- orthorhombic iron disilicide: r²SCAN K$_{0}$ 197 GPa; vs observed: bulk modulus = 243.5 GPa
- AgMnVO4 (Pnma): r²SCAN+rVV10 K$_{0}$ 109 GPa
- In$_{2}$SnTe (P$\bar{4}$m2): r²SCAN K$_{0}$ 36 GPa
- Dy2Ta3Ge4 (Pnma): r²SCAN K$_{0}$ 145 GPa
- Cu$_{3}$MgFe$_{2}$O$_{8}$ (R$\bar{3}$m): r²SCAN+U+rVV10 K$_{0}$ 194 GPa
- Zn2GeTe4 (I-4): r²SCAN+rVV10 K$_{0}$ 38 GPa
- Cu2BeSiS4 (I-42m): r²SCAN+rVV10 K$_{0}$ 97 GPa
- Nb$_{2}$Te (P4/nmm): r²SCAN+D4 K$_{0}$ 66 GPa
- Hf15VO32 (P1): r²SCAN K$_{0}$ 198 GPa
- MnFe$_{14}$Si (Pm$\bar{3}$m): r²SCAN K$_{0}$ 166 GPa
- BiInTe (Pnma): r²SCAN+rVV10 K$_{0}$ 19 GPa
- La$_{3}$Pt$_{2}$Cu (Pnma): r²SCAN+rVV10 K$_{0}$ 67 GPa
- Ti4TaIr3 (Im-3m): r²SCAN K$_{0}$ 224 GPa
- CaMg2Au (Cmcm): r²SCAN K$_{0}$ 47 GPa
- Zr$_{5}$O$_{2}$N$_{4}$ (C2/m): r²SCAN K$_{0}$ 205 GPa
- CuPt-ordered GaAlAs$_{2}$: r²SCAN K$_{0}$ 75 GPa
- Pt3Sn2Sb4 (Pm): r²SCAN K$_{0}$ 108 GPa
- HfGeS (P4/nmm): r²SCAN+rVV10 K$_{0}$ 138 GPa
- cubic Co$_{2}$NbSn: r²SCAN K$_{0}$ 188 GPa
- SiAs$_{4}$Te$_{8}$ (F$\bar{4}$3m): r²SCAN+rVV10 K$_{0}$ 32 GPa
- Tl$_{2}$Cu$_{2}$SnS$_{4}$ (Ibam): r²SCAN+rVV10 K$_{0}$ 42 GPa
- Nb2Cr2C3 (R-3m): r²SCAN K$_{0}$ 185 GPa
- Ba$_{2}$Rh$_{5}$Sn$_{4}$ (Fmmm): r²SCAN K$_{0}$ 90 GPa
- Sr$_{2}$Ag$_{3}$Sn (Pmc2$_{1}$): r²SCAN K$_{0}$ 45 GPa
- LaTi$_{2}$Ir$_{2}$ (I4/mmm): r²SCAN K$_{0}$ 142 GPa
- Mg2Rh3Si (Cmmm): r²SCAN K$_{0}$ 161 GPa
- spiroffite-type Co$_{2}$Te$_{3}$O$_{8}$: r²SCAN K$_{0}$ 54 GPa; vs observed: bulk modulus = 40 GPa (powder, synchrotron X-ray diffraction in neon)
- HfTe3 (P21/m): r²SCAN+D4 K$_{0}$ 30 GPa; vs observed: bulk modulus = 45.3 GPa (295 K, high-pressure synchrotron powder diffraction)
- WTe$_{3}$O$_{12}$ (P$\bar{1}$): r²SCAN K$_{0}$ 99 GPa
- Ca$_{8}$La$_{8}$Mn$_{7}$Fe$_{8}$NbO$_{48}$ (P1): r²SCAN+U K$_{0}$ 181 GPa
- In$_{2}$BiSb (I$\bar{4}$2d): r²SCAN+rVV10 K$_{0}$ 42 GPa
- Sr$_{15}$CaCu$_{8}$Ir$_{8}$O$_{48}$ (I$\bar{4}$): r²SCAN+U K$_{0}$ 142 GPa